Simulation summary

[BLYP] Ba3Sr3GaBiO2 (No. 115), V_Sr⁰ (12-fold site), supercell size: 30 atoms, reference: pure elements (remark: doubtful: it includes the strain energy of another functional's geometry): defect formation energy = 0.13 eV
[PET-OMat-S (machine-learned potential)] Al5Ga3B2As10 (R3m): bulk modulus = 70 GPa
[PBE] ZnLa2P2Te (11-20) surface (No. 187), slab thickness = 9.2 Å: mean distance to the nearest neighbour = 2.574 Å, distance between the film's outermost nuclei = 7.103 Å, shortest distance between two atoms = 2.206 Å
[MACE-MPA-0+D3(BJ) (machine-learned potential)] HfSn2Se6 (C2/m): volume = 25.3 Å³ per atom
[PBEsol] CsCl-type CoFe (110) surface, slab thickness = 7.9 Å: density of states within about 0.2 eV of the Fermi level = 0.681 states/eV per atom, spin polarisation near the Fermi level = -55.33 %, largest spin moment on one atom = 2.835 μB
[PBE+D4] 4H-carborundum (10-10) surface, 10.7-Å-thick slab passivated with hydrogen: ionization potential = 5.00 eV
[PBEsol+D3] 2H β-gallium monoselenide, free-standing 2D crystal, 4 layers thick: calculated band gap = 1.15 eV [expt.: GaSe (P63/mmc): band gap 3.0 eV (film, doped, 2 layers, 77 K, scanning tunnelling spectroscopy)]
[PBE+D3(BJ)] cristobalite-type boron arsenate, B_As⁰, cell size N_atoms = 30: net spin moment of the cell = 2 μB, largest spin moment on one atom = 0.281 μB
[PBE] ordered W0.75Mo0.25 (010) surface (No. 65), slab thickness = 6.7 Å: work function = 4.77 eV
[PBE] tantalum ruthenium nitride (TaRuN) (No. 129): lattice constant a = 3.023 Å, lattice constant c = 7.981 Å, density = 13.48 g/cm³, mean distance to the nearest neighbour = 2.143 Å, shortest distance between two atoms = 2.129 Å
[GFN1-xTB (tight binding)] aluminum indium gallium nitride (AlIn2Ga3N6) (No. 12) (remark: doubtful: the cell is unstable against strain in DFT): bulk modulus = 118 GPa
[HSE06@PBE] rubidium hexafluoroarsenate(V) (RbAsF6) (No. 148), V_F⁰, cell size N_atoms = 24: calculated widest gap near the Fermi level = 3.528 eV, calculated gap between filled and empty levels = 2.369 eV, net spin moment of the cell = 1 μB, largest spin moment on one atom = 0.256 μB
[LDA] Ta3Pb3Se4S2 (No. 150): density = 9.560 g/cm³, mean distance to the nearest neighbour = 2.603 Å, lattice constant a = 5.822 Å, lattice constant c = 9.139 Å, mean distance from Se to its 3 nearest neighbours = 2.568 Å, mean distance from S to its 3 nearest neighbours = 2.443 Å
[PBEsol] SbPbAsO6 (11-20) surface (No. 149), slab thickness = 10.4 Å: calculated band gap = 2.59 eV
[PBE0+D3(BJ)-ATM] indium gallium zinc oxide (InGaZnO4) (No. 160), (11-20)-oriented surface, slab thickness = 8.2 Å: calculated band gap = 3.85 eV [expt.: bulk InGaZnO4 (R-3m): band gap 3.27 eV (powder, optical gap)]
[PBE+D3(BJ)] ZrPtSe4 (P2/m): volume = 22.2 Å³ per atom
[PBE] Ni-Au compound NiAu (No. 166), (10-10)-oriented surface, slab thickness = 4.9 Å: work function = 5.16 eV
[rigid-ion Morse (force field)] red copper oxide (Cu2O) (No. 224), (111)-oriented surface, slab thickness = 9.7 Å: surface energy = 0.72 J/m²
[SCAN] lanthanum orthoniobate (LaNbO4) (No. 88), (001)-oriented surface, slab thickness = 11.5 Å: calculated band gap = 4.32 eV [expt.: bulk LaNbO4 (monoclinic fergusonite, C2/c): band gap 4.35 eV (powder, UV-vis diffuse reflectance)]
[PBE+D3(BJ)] TlGa3Ge4Te4 (Cm): mean spacing of the layers = 11.67 Å
[revPBE] TiRuGe (P4/nmm): energy of formation = -0.49 eV per atom
[r²SCAN] ilmenite-type zinc metasilicate, Zn_Si⁰, cell size N_atoms = 40: net spin moment of the cell = 2 μB, largest spin moment on one atom = 0.254 μB
[rev-vdW-DF2] GST-124 (GeSb2Te4) (No. 160), In_Ge, 1/4 substitution: lattice constant a = 4.292 Å, lattice constant c = 41.34 Å, mean distance from the doped site to its 3 nearest neighbours = 2.965 Å, change in volume per atom = 0.832 %
[PW91] tetragonal WSi2 (I4/mmm): density of states within about 0.2 eV of the Fermi level = 0.088 states/eV per atom
[vdW-DF-C09] Al-Cu compound AlCu (No. 187), B_i⁰, cell size N_atoms = 36: density of states within about 0.4 eV of the Fermi level = 0.267 states/eV per atom
[HSE06@PBE] ordered Hf0.5Zr0.5SiO4 (No. 82), N_O (site 1 of 2), 1/16 substitution: calculated widest gap near the Fermi level = 3.005 eV, calculated gap between filled and empty levels = 2.745 eV, net spin moment of the cell = 1 μB, largest spin moment on one atom = 0.269 μB
[r²SCAN] NiCu (C2/m), (110) surface, 7.1 Å film (remark: doubtful: it includes the strain energy of another functional's geometry): surface energy = 2.23 J/m²
[rSCAN] Fe2O3 (R-3c), neutral Li interstitial, 40-atom cell, O-rich (remark: doubtful: it includes the strain energy of another functional's geometry): defect formation energy = 2.32 eV
[PET-MAD-S 1.6 (machine-learned potential)] HfZr2CN2 (No. 156), V_Zr⁰ (next to 3 C and 3 N), supercell size: 24 atoms, reference: pure elements: defect formation energy = 5.09 eV
[PET-OMat-S (machine-learned potential)] GeSi7 (C2/m), neutral Ge-on-Si antisite (site 1 of 7), 32-atom cell, Ge-rich: defect formation energy = 0.06 eV
[r²SCAN+rVV10] CdI2-type iron dibromide, free-standing 2D crystal, 1-layer-thick film: cleavage energy = 0.22 J/m²
[r²SCAN] rutile WO2 (P42/mnm), (110) surface, 14.0 Å film: work function = 5.28 eV [expt.: WO2 (P21/c): work function 4.95 eV]